First-principles data

We ran r²SCAN+rVV10 on triclinic Pd4Ag7Au [No. 1] and found that its average volume per atom is 16.1 Å3/atom. We ran r²SCAN on rhombohedral Mg8Al15RuO32 [No. 166] and found that its average volume per atom is 9.6 Å3/atom. We ran r²SCAN on cubic Mg6SnO8 [No. 225] and found that its average volume per atom is 10.4 Å3/atom. When monoclinic NbWS4 [No. 6] is calculated with r²SCAN+rVV10, the average volume per atom is 18.7 Å3/atom. We ran r²SCAN on Ca3IrO6 [R-3] and found that its average volume per atom is 13.8 Å3/atom. We ran GGA-PBEsol on cubic ordered W0.875Mo0.125 [No. 229] and found that its average volume per atom is 15.7 Å3/atom. When monoclinic CdSnSbP [No. 9] is calculated with r²SCAN+rVV10, the average volume per atom is 29.4 Å3/atom. When hexagonal Sm2RuIr3 [No. 194] is calculated with r²SCAN, the average volume per atom is 18.2 Å3/atom. When tetragonal YbCu4Ga8 [No. 139] is calculated with r²SCAN, the average volume per atom is 15.2 Å3/atom. As measured, it has a volume of 14.84 Å³/atom (296 K, diffraction). We ran r²SCAN+rVV10 on CsAg2AuTe2 [C2/m] and found that its average volume per atom is 29.7 Å3/atom. When tetragonal PdBe3Cd4Sn8P16 [No. 82] is calculated with r²SCAN, the average volume per atom is 22.9 Å3/atom. We ran r²SCAN on tetragonal Ba7SrTi8O24 [No. 107] and found that its average volume per atom is 12.8 Å3/atom. We ran r²SCAN+rVV10 on cubic LiHg12 [No. 204] and found that its average volume per atom is 23.9 Å3/atom. When delafossite copper scandium oxide [No. 166] is calculated with r²SCAN, the average volume per atom is 12.8 Å3/atom. Experimentally, CuScO2 (R-3m) has a volume of 12.75 Å³/atom (diffraction). When orthorhombic NaPt3O6 [No. 65] is calculated with r²SCAN, the average volume per atom is 11.6 Å3/atom. We ran r²SCAN+U on orthorhombic cobalt(IV) oxide [No. 58] and found that its average volume per atom is 8.3 Å3/atom. Experiment gives CoO2 (Cm) a volume of 10.12 Å³/atom (diffraction).